Simulation summary

We ran r²SCAN on Ti₆PdSb₂ (P31m, #157) and found that its a is 7.361 Å and its lattice constant c is 3.466 Å.
When a (112̄0)-oriented surface of V₂CSn MAX phase (6.2 Å thick film) is calculated with r²SCAN, the mean nearest-neighbour distance is 2.177 Å, the slab thickness between the outermost nuclei is 5.065 Å and the shortest interatomic distance d_min is 1.942 Å.
We ran HLE17 on a (101) film of MoCr₈ (≈8-Å-thick layer, film plane {310} in the underlying cubic frame, outermost Cr exchanged for W) and found that its vacuum work function is 4.47 eV.
When Mg₄CuSe₅ (Immm, #71) is calculated with GGA-PBEsol, the heat of formation is -0.97 eV atom⁻¹.
In the lab, bulk ZnTiO3 (R-3) shows a band gap of 3.1 eV. When a (010)-oriented surface of zinc metatitanate (Cmc2₁, #36) (13.7 Å thick film) is calculated with HSE, the calculated band-gap energy is 4.02 eV.
When a (100)-oriented surface of SrScIn (P4/nmm, #129) (4.9 Å thick film) is calculated with rMS-RPBEl, the IP is 2.29 eV.
When Cs4Pb3GeSb4 (Cm) is calculated with r²SCAN, the hole effective mass (harmonic mean over directions) is 0.293 mₑ and the mixing energy relative to CsGeSb and CsPbSb in the P63mc structure is 13.89 meV/atom.
When a neutral Se interstitial in K2PbZrSe4 (P2/m) (32-atom cell, from the pure elements) is calculated with r²SCAN, the ΔEf is 1.29 eV.
We ran SOGGA on a (110)-oriented surface of Ti₅Ru₃ (P4/mmm, #123) (10.8 Å thick film) and found that its vacuum work function is 4.34 eV.
As measured, bulk Cs2SnCl2I2 (I4/mmm) has an optical gap of 2.62 eV. We ran GGA-PBEsol on a (100)-oriented surface of Cs₂SnCl₂I₂ (I4/mmm, #139) (8.3 Å thick film) and found that its calculated band-gap energy is 1.89 eV.
When the neutral tellurium vacancy (site 3 of 3) in In₅Ga₃Te₃Se₅ (P1, #1) (32-site supercell, all Δμ = 0 relative to the elemental phases) is calculated with DFT-LDA (remark: doubtful: it includes the strain energy of another functional's geometry), the ΔEf is 2.01 eV.
We ran WC on TiMo₂W₃PtAl (P1, #1) (remark: doubtful: it includes the strain energy of another functional's geometry) and found that its mixing energy relative to TiMo₅PtAl and TiW₅PtAl in the Pmm2 structure is 3.106 meV/atom.
We ran PBEsol+DMFT on Ag substituting for Ni (site 1 of 3) in CrNi7 (P-6m2) (1 in 21) and found that its largest long-lived d-shell local moment in the paramagnetic state is 2.199 μ_B and its largest equal-time local magnetic moment of any d shell is 2.917 μ_B.
We ran HSE on B substituting for C (site 6 of 6) in Ge3Si5C6 (P1) (1 in 12) (remark: doubtful) and found that its ΔE_sub is -0.47 eV.
When NiAuSn₂ (Pmmn, #59) is calculated with DFT-LDA, the density of states N(E) averaged over approximately EF ± 0.2 eV is 0.439 states/eV per atom.
We ran r²SCAN on Nb₄Ru (C2/m, #12) and found that its density of states N(E) averaged over approximately EF ± 0.4 eV is 0.647 states/eV per atom.
We ran r²SCAN on CoPdGe₄ (R3̄m, #166) and found that its a is 3.974 Å and its lattice constant c is 21.46 Å.
When the neutral oxygen vacancy (4-fold site) in CsFeMo₂O₈ (P3̄, #147) (36 atoms/cell) is calculated with r2SCAN+rVV10 (remark: not the ground state; doubtful: the cell isn't fully relaxed), the net μ_spin per cell is 13 μ_B and the maximum atom-resolved spin moment is 3.942 μ_B.
We ran PET-MAD-S 1.6 (machine-learned potential) on Ti6Si3N2 (C2/m) and found that its ΘD (elastic) is 549.7 K.
When a neutral rhodium-on-zirconium antisite in ZrIrRhIn (I4̄m2, #119) (32 atoms/cell) is calculated with r2SCAN+D3(BJ)-ATM+SOC, the density of states N(E) averaged over approximately EF ± 0.4 eV is 0.345 states/eV per atom.
We ran r²SCAN on a (010)-oriented surface of IrSb₂ (P2₁/c, #14) (13.1 Å thick film) and found that its EA is 4.73 eV.
We ran r²SCAN on bismuth at the tin position in SnSi₅C₆ (Pmm2, #25) (1/6 substitution) (remark: doubtful) and found that its ΔE_sub is 2.96 eV.
When MnAlSi (P4/nmm, #129) is calculated with GGA-PBEsol, the heat of formation is -0.35 eV atom⁻¹.
We ran AM05 on a (001)-oriented surface of Mo₂VO₆ (P4₂/mnm, #136) (4.2 Å thick film) and found that its magnetic moment per atom is 0.33 μB per atom.